First-principles data

formula  space group  system  measured  functional  volume per atom [Å³/atom]
Ni3Sn2Bi2  Cm  at 9 GPa  -  LDA  17.4
TaNbC2  P-6, no. 174  +2.4% (0001) biaxial strain  -  PET-OMat-S (machine-learned potential)  12.8
Pb2B2O5  P-1, no. 2  -  -  PBEsol  13.9
PtCuAl2  P2/m, no. 10  -  -  MACE-MPA-0 (machine-learned potential)  14.3
SnSi3O8  Immm, no. 71  -  -  SevenNet-l3i5 (machine-learned potential)  9.1
GaB5N3As3  P3m1, no. 156  pressure: 4.5 GPa  -  r²SCAN+rVV10  10.4
GaHfAs2F  P-6m2  -  -  PET-MAD-S 1.6 (machine-learned potential)  20.3
AuSb3  P4/mmm, no. 123  -  AuSb3 (Im-3m): volume = 28.09 Å³/atom (diffraction)  PET-OMat-S (machine-learned potential)  27.4
VMoS2Se2  P-6m2, no. 187  -  -  PBE+D3(BJ)  18.2
Si6Ge5Sn  P3m1, no. 156  ε_[0001] = -1%, uniaxial  -  PET-OMat-S (machine-learned potential)  22.7
SnSiGe2  P31m, no. 157  -  -  GFN1-xTB (tight binding)  25.6
Hf3ZrO8  I-42m, no. 121  -  -  PBE  11.3